How well do first-principles methods describe CsLiMo3O10 (Pnma)?

Volume. Calculations give 15.45 Å³/atom with r2SCAN. In the lab it is 15.17 Å³/atom (296 K, diffraction).